How well do first-principles methods describe C6H4CaN2O5 (P21/c)?

Volume: calculated: r2SCAN+rVV10 10.62 Å³/atom | expt.: 11.04 Å³/atom (298 K, diffraction)